DFT results

According to CHGNet 0.3.0 (machine-learned potential), cubic germanium telluride in Fm-3m has a compression modulus of 45 GPa. Experimentally, GeTe (rhombohedral, R3m) has a bulk modulus of 38.7 GPa (ceramic, 300 K, derived from ultrasonic sound velocities).